Computed values

compound	symmetry	system	method	remark	result	experiment
indium metal	-	film with its surfaces parallel to the (001) planes, thickness ≈ 7 Å, Sn substituted for the outermost In	DFT-PBEsol	doubtful	density of states within about 0.2 eV of the Fermi level 0.298 states/eV per atom	-
HfTi₃	Imm2	-	DFT-r2SCAN	-	density of states within about 0.2 eV of the Fermi level 0.906 states/eV per atom; mean Fermi velocity 3.065 10⁵ m/s	-
CrB-type BaPb	-	(001) surface plane, 9.6-Å-thick slab	AM05	-	density of states within about 0.2 eV of the Fermi level 0.938 states/eV per atom	-
L12 FeNi₃	Pm-3m	-	DFT-PBE	-	density of states within about 0.2 eV of the Fermi level 0.729 states/eV per atom; mean Fermi velocity 3.305 10⁵ m/s; spin polarisation near the Fermi level -59.31 %; largest spin moment on one atom 2.850 μB	ordered moment = 2.97 μB (for Fe, neutron diffraction)
BLaNNi	P4/nmm	(001) surface plane, 22.4-Å-thick slab	DFT-r2SCAN	-	density of states within about 0.2 eV of the Fermi level 0.496 states/eV per atom	-
GeSe2	P-3m1	-	DFT-PBE	-	density of states within about 0.2 eV of the Fermi level 0.287 states/eV per atom; mean Fermi velocity 3.222 10⁵ m/s	-
Fe₃Sn	-	film with its surfaces parallel to the (0001) planes, thickness ≈ 8 Å, Si substituted for the outermost Sn	DFT-PBEsol	-	density of states within about 0.2 eV of the Fermi level 0.762 states/eV per atom; spin polarisation near the Fermi level -28.19 %; largest spin moment on one atom 2.454 μB	-
ε-Ti2N	P42/mnm	(100) surface, 4.9 Å film	DFT-PBEsol	-	density of states within about 0.2 eV of the Fermi level 1.498 states/eV per atom	-
Nb2CN	P3m1	(11-20) surface, 8.1 Å film	DFT-PBE	-	density of states within about 0.2 eV of the Fermi level 0.502 states/eV per atom	-
AgCuSn	I4/mmm	(100) surface plane, 8.2-Å-thick slab	DFT-PBEsol	-	density of states within about 0.2 eV of the Fermi level 0.385 states/eV per atom	-
C₂Hf₃N₃SiZr₃	Cm	(010) surface plane, 15.0-Å-thick slab	DFT-r2SCAN	-	density of states within about 0.2 eV of the Fermi level 0.291 states/eV per atom	-
TiSi	Cmmm	-	DFT-PBEsol	-	density of states within about 0.2 eV of the Fermi level 0.548 states/eV per atom	-
3R-tantalum disulphide	-	two-dimensional crystal, thickness 1 layer	r2SCAN+D3(BJ)	-	density of states within about 0.2 eV of the Fermi level 0.758 states/eV per atom	-
Co₂CuPt	Pmmm	-	DFT-PBEsol	-	density of states within about 0.2 eV of the Fermi level 1.092 states/eV per atom; mean Fermi velocity 2.710 10⁵ m/s; spin polarisation near the Fermi level -69.96 %; largest spin moment on one atom 1.690 μB	-
CNTi₂	R-3m	(10-10) surface plane, 3.5-Å-thick slab	DFT-PBE	-	density of states within about 0.2 eV of the Fermi level 0.388 states/eV per atom	-
Ag₃In	I4/mmm	(100) surface plane, 6.3-Å-thick slab	PBE+D4	doubtful: the k-mesh, or the interpolation on it, may be too coarse	density of states within about 0.2 eV of the Fermi level 0.267 states/eV per atom	-